DFT results

Task: estimate the DFT-HSE06 result for Al$_2$Au$_2$SeS$_3$ (space group C2).
Answer: lowest optical phonon frequency at Γ (imaginary shown as negative) -29.94 cm-1

Q: What does AM05 give for Re$_3$Si$_4$ (rhenium silicide) (space group I4/mmm) (at 4 GPa)?
A: The density of states N(E) averaged over approximately E$_F$ ± 0.2 eV is 0.389 states/eV per atom.

Q: What does DFT-PBEsol give for Ga$_4$P$_2$AsSb (space group P$\bar{4}$m2)?
A: The m$_e$* is 0.05 mₑ.

Q: What does DFT-HSE06 give for Ti$_3$C$_2$N (space group P$\bar{3}$m1) (remark: without LO-TO splitting)?
A: The highest optical phonon frequency at Γ is 729 cm-1.

Task: estimate the PET-OMAD-S+D3(BJ) (machine-learned potential) result for CsRb$_2$Au$_3$Bi$_2$ intermetallic (space group R$\bar{3}$m).
Answer: cell volume per atom 30.5 A^3/atom

Q: What does DFT-r2SCAN give for Mg$_2$SiGeAs$_4$ (space group I$\bar{4}$)?
A: The m$_e$* is 0.53 mₑ.

Task: estimate the DFT-r2SCAN result for Zn$_2$Li$_2$AsP (space group Cm) (-1.2% uniaxial strain along [100]).
Answer: static relative permittivity 19.7

Q: What does SevenNet-0 (machine-learned potential) give for Rh$_2$PdSi$_2$ (rhodium palladium silicide) (space group P4/mbm)?
A: The ΔE$_f$ is -0.76 eV per atom.

Q: What does EAM (force field) give for Ag$_3$Pt$_5$ intermetallic (space group Amm2)?
A: The cell volume per atom is 15.3 A^3/atom.

Measurements on BN (F-43m) find a volume of 5.91 Å³/atom (diffraction).
Q: What does r²SCAN+D3(BJ) give for c-BN?
A: The cell volume per atom is 5.8 A^3/atom.

Q: What does MACE-MPA-0 (machine-learned potential) give for HfZrSnC (space group P63mc)?
A: The cell volume per atom is 17.7 A^3/atom.

Q: What does DFT-r2SCAN give for AuInSn intermetallic (space group P6$_3$mc)?
A: The ΔE$_f$ is -0.13 eV per atom.

Q: What does rVV10 give for Ga$_2$Te$_5$ (gallium telluride) (space group Cmc2$_1$)?
A: The lowest optical phonon frequency at Γ (imaginary shown as negative) is 18.16 cm-1.

Task: estimate the HSE06+D3 result for InGaSe$_2$ (indium gallium selenide) (space group P3m1) (at 1.5 GPa).
Answer: ΔV/V -5.611 %

Q: What does PBEsol on HSE06 bands+SOC give for zinc-blende BeSe (space group F$\bar{4}$3m) (+2.25% shear strain between [001] and [110])?
A: The electron mobility (directional average, 300 K) is 473.6 cm²/(V s) and the hole mobility μ$_h$ at 300 K (averaged over directions) is 323.2 cm²/(V s).

Task: estimate the DD-r²SCANH result for SiHF$_3$ (space group Cmc2$_1$).
Answer: computed lowest direct band-gap energy E$_{dir}$ 14.31 eV

Q: What does DFT (LDA) give for ZrHfSiGeO$_8$ (space group I$\bar{4}$m2)?
A: The mean clamped-ion dielectric constant is 4.207, the mean long-wavelength refractive index is 2.051 and the Δn (n$_e$ − n$_o$) is 0.074.

Task: estimate the M06-2X result for Al2AsSb (space group P3m1) (at 2 GPa).
Answer: computed E$_{gap}$ 3.10 eV

Task: estimate the DFT-HSE06 result for MnVSe$_4$ (manganese vanadium selenide) (space group P2/m) (remark: doubtful: it includes the strain energy of another functional's geometry).
Answer: formation energy referenced to the P$\bar{3}$m1 phases of MnSe$_2$ and VSe$_2$ -10.00 meV atom⁻¹

Q: What does DFT-r2SCAN give for CdZn$_5$O$_6$ (cadmium zinc oxide) (space group P31m) (remark: without LO-TO splitting)?
A: The highest optical phonon frequency at Γ is 564 cm-1.

Task: estimate the optB88-vdW result for Cu2ZnPbS4 (space group I-42m) (remark: without LO-TO splitting).
Answer: highest optical phonon frequency at Γ 303 cm-1

Q: What does DFT-HSE06 give for K2Li4BiSb (space group Pmm2) (-1.5% uniaxial strain along [001])?
A: The lattice parameter a is 4.800 Å, the b-axis length is 7.202 Å, the lattice parameter c is 6.501 Å, the ρ is 3.227 g/cm³, the mean nearest-neighbour distance is 2.965 Å and the shortest bond length from K to its first coordination sphere is 3.465 Å.

Q: What does DFT-r2SCAN give for CaMg$_2$WO$_6$ (calcium magnesium tungsten oxide) (space group R3) (remark: doubtful)?
A: The m$_e$* is 2.73 mₑ.

Task: estimate the sX-LDA result for BaHBrCl (space group Pm) (-1% biaxial strain in the (001) plane).
Answer: computed E$_{gap}$ 5.70 eV

Task: estimate the MACE-MPA-0 (machine-learned potential) result for AlB2-type VB2 (space group P6/mmm) (remark: without LO-TO splitting).
Answer: highest optical phonon frequency at Γ 891 cm-1

Task: estimate the DFT-HSE06 result for InGaBAlP$_4$ (space group Pm) (-3.6% uniaxial strain along [001]).
Answer: computed lowest direct band-gap energy E$_{dir}$ 1.262 eV, strain energy per atom 12.59 meV atom⁻¹ and uniaxial stress (+ tensile, − compressive) -5.700 GPa

Q: What does DFT (LDA) give for TaV5 (space group Cmmm) (on the lattice of TaW5)?
A: The density of states N(E) averaged over approximately E$_F$ ± 0.2 eV is 2.006 states/eV per atom.

Task: estimate the DFT-r2SCAN result for YInO$_3$ (yttrium indium oxide) (space group Pnma) (+0.75% shear strain between [001] and [010]).
Answer: strain energy per atom 0.116 meV atom⁻¹ and σ$_{shear}$ 0.384 GPa

Q: What does DFT-PBEsol give for Ga$_4$TiO$_8$ (gallium titanium oxide) (space group C2/m)?
A: The ΔE$_f$ is -2.21 eV per atom.

Task: estimate the PET-OMat-S (machine-learned potential) result for Ni$_4$AlGe$_3$ (nickel aluminum germanide) (space group Im$\bar{3}$m).
Answer: cell volume per atom 12.7 A^3/atom

Task: estimate the r²SCAN+rVV10 result for TaPd intermetallic (space group P4/mmm).
Answer: cell volume per atom 15.9 A^3/atom

Task: estimate the DFT-HSE06 result for TiZn2Ge (space group P4/mmm) (remark: without LO-TO splitting).
Answer: highest optical phonon frequency at Γ 275 cm-1